Ga2Ge2O7 [C2/c] by PW91 (remark: doubtful: it includes the strain energy of another functional's geometry) -> formation energy -1.69 eV per atom
AsI6Sb [R3, rhombohedral] by LDA (remark: doubtful: it includes the strain energy of another functional's geometry) -> formation energy -0.64 eV per atom
Al2InSbSr [P3m1, trigonal] by PBEsol -> formation energy -0.21 eV per atom
Fe8GeSi6Sn [R3, rhombohedral] by PBE+rVV10L (remark: doubtful: it includes the strain energy of another functional's geometry) -> formation energy -0.33 eV per atom
MoNbSe4 [Cm, monoclinic] by rev-vdW-DF2 -> formation energy -0.77 eV per atom
GaLuO3 [Cm] by PBEsol -> formation energy -2.61 eV per atom
M'-type O4TaY by LDA -> formation energy -3.69 eV per atom [observed: formation enthalpy = -2067 kJ/mol, or -3.571 eV/atom (M' monoclinic, powder, 298 K, oxide melt solution calorimetry with literature oxide enthalpies)]
NbS2Te2W [Cm, monoclinic], isolated sheet, layer count 1 by r2SCAN+rVV10 (remark: doubtful: it includes the strain energy of another functional's geometry) -> formation energy -0.58 eV per atom
Bi6S2SeTe6, isolated sheet by PBE (remark: doubtful: it includes the strain energy of another functional's geometry) -> formation energy -0.27 eV per atom
As4I3P3 [Cm, monoclinic], isolated sheet, layer count 1 by PET-OMat-S+D3(BJ) (machine-learned potential) -> formation energy 0.02 eV per atom
Al2BGaN4 [Aem2, orthorhombic] by LDA (remark: doubtful: it includes the strain energy of another functional's geometry) -> formation energy -1.23 eV per atom
GaInSe2 [Pm, monoclinic] by SevenNet-l3i5+D3(BJ) (machine-learned potential) -> formation energy -0.51 eV per atom
Pt2SSe2Te [P3m1, trigonal], isolated sheet, layer count 1 by MACE-MPA-0 (machine-learned potential) (remark: doubtful: it includes the strain energy of another functional's geometry) -> formation energy -0.33 eV per atom
Cu3Sn [Pmmn, orthorhombic] by MACE-MPA-0 (machine-learned potential) -> formation energy 0.00 eV per atom [observed: formation enthalpy = -32.8 kJ/mol (orthorhombic Cu3Ti type)]
AlInN6Sc4 [Pm, monoclinic] by PBEsol -> formation energy -1.49 eV per atom
WMoSeTeS2 [P3m1] by rev-vdW-DF2 -> formation energy -0.66 eV per atom
YSc4AlN6 [Cm] by PBE -> formation energy -1.64 eV per atom
IrNbTa2 [Fm-3m, cubic] by optB86b-vdW (remark: doubtful: it includes the strain energy of another functional's geometry) -> formation energy -0.40 eV per atom
Ag2BiCsK3Sb [Pm, monoclinic] by PBE -> formation energy -0.37 eV per atom
WMoO6 [P21/m] by PBE (remark: doubtful: it includes the strain energy of another functional's geometry) -> formation energy -1.98 eV per atom
InSbTe3 [C2/m], sheet, 1 layer by SevenNet-0 (machine-learned potential) (remark: doubtful: it includes the strain energy of another functional's geometry) -> formation energy -0.23 eV per atom
Ge4Ir2NiPd [Pm, monoclinic] by MACE-MPA-0 (machine-learned potential) -> formation energy -0.35 eV per atom
cubic GaMo4S8 by SevenNet-0 (machine-learned potential) -> formation energy -0.82 eV per atom
nitratine (NNaO3) [R-3c, rhombohedral] by PBEsol (remark: doubtful: it includes the strain energy of another functional's geometry) -> formation energy -1.05 eV per atom [observed: formation enthalpy = -467.58 kJ/mol (single crystal, 298.15 K)]